DFT results

Q: What does r2SCAN give for Ni2Ge (space group Pnma)?
A: The net magnetization is 0.00 Bohr magnetons per atom.

Q: What does r2SCAN give for Ni6InPo2 (space group I4mm)?
A: The D_calc is 10.18 g cm⁻³, the ΔE vs. competing phases is 125 meV/atom, the cohesive energy per atom is 3.82 eV/atom and the total DOS at the Fermi energy is 0.59 per eV per atom.

Task: estimate the r2SCAN result for Cu3Au-type ScIr3.
Answer: formation energy per atom -0.66 eV/atom

Q: What does r2SCAN give for Cs2Li3InO4 (space group Ibam)?
A: The V/N is 16.1 Å³/atom.

Task: estimate the r2SCAN+D4 result for WOS2 (space group P4212).
Answer: D_calc 6.28 g cm⁻³ and ΔE vs. competing phases 175 meV/atom

Task: estimate the VASP (PBEsol with hybrid band edges) result for Ge:Ga (N_Ga = 10^20.3 cm⁻³, T_growth = 750 °C).
Answer: log₁₀ of the valence-band hole concentration in cm⁻³ 20.30

Q: What does r2SCAN give for ScAl2BC3 (space group P63/mmc)?
A: The formation energy per atom is -0.27 eV/atom.

Task: estimate the PBEsol result for KCaBi2O6 (space group Pmc21).
Answer: formation energy per atom -1.56 eV/atom

Q: What does r2SCAN give for TiPtAu(111) surface (space group P4/nmm)?
A: The work function is 4.28 eV.

Task: estimate the HSE06 result for CuNbCl6 (space group Cm).
Answer: calculated band gap Eg 2.30 eV

Task: estimate the HSE (33% exact exchange) result for SnSe (dopant: Na, doping density: 10^20.25/cm³, growth: 495 °C at anion share 0.7).
Answer: acceptor energy level 0.00300 eV

Q: What does r2SCAN give for AlN (space group Aem2)?
A: The V/N is 11.0 Å³/atom.
When AlN (P63mc) is measured, the volume is 10.43 Å³/atom (diffraction).

Task: estimate the DFT code (r2SCAN) result for GaP, doped with 10^17 cm⁻³ C, grown at 900 °C with anion share 0.
Answer: log₁₀ of the valence-band hole concentration in cm⁻³ 16.98, acceptor energy level 0.0392 eV and μ − μ_sat 0.120 eV

Task: estimate the DFT code (PBEsol) result for Si: the Si(001) surface with 1 Sb, 1 Si and 3 H added, structure ed775d.
Answer: total energy change from the initial state -0.86 eV

Q: What does r2SCAN give for Ta2CAs (space group P63/mmc)?
A: The net magnetization is 0.00 Bohr magnetons per atom.

Q: What does RPBE give for copper on the (0001) face of ruthenium (temperature 160 °C, pressure 100 Pa) (remark: counted from water less hydrogen)?
A: The energy of adsorbed oxygen is 0.75 eV.

Task: estimate the r2SCAN+rVV10 result for Se on Br's site in CuBeBr3 (space group C222).
Answer: width of the acceptor-related luminescence band at room temperature 0.30 eV and total Huang-Rhys (HR) factor of the defect centre 6.6

Task: estimate the r2SCAN result for CsMoO3(OH) (space group P21/c).
Answer: net magnetization 0.00 Bohr magnetons per atom

Q: What does r2SCAN give for InOF (space group Fddd)?
A: The compression modulus is 159 GPa.

Task: estimate the r2SCAN+rVV10 result for ThSnF8 (space group P4bm).
Answer: V/N 14.9 Å³/atom

Q: What does PBE give for φ-AgIn2?
A: The D_calc is 8.00 g cm⁻³, the ΔE vs. competing phases is -18 meV/atom, the cohesive energy per atom is 2.42 eV/atom and the total DOS at the Fermi energy is 0.41 per eV per atom.

Task: estimate the DFT code (PBEsol) result for SiC: 4H-SiC with 3 H added and 1 Si removed, in charge state +1, structure ea6094.
Answer: total energy change from the initial state -9.36 eV

Q: What does our DFT code (r2SCAN) give for GaP with 40% GaAs, doped with 10^19.9 cm⁻³ Be, grown at 600 °C with anion share 0.4?
A: The log₁₀ of the valence-band hole concentration in cm⁻³ is 19.90, the log10(compensating charge concentration [cm^-3]) is 16.59, the solid solubility as log10(atoms/cm³) is 19.77 and the μ − μ_sat is 0.0487 eV.

Task: estimate the r2SCAN+rVV10 result for HgAl2O(BO3)2 (space group R32).
Answer: formation energy per atom -2.50 eV/atom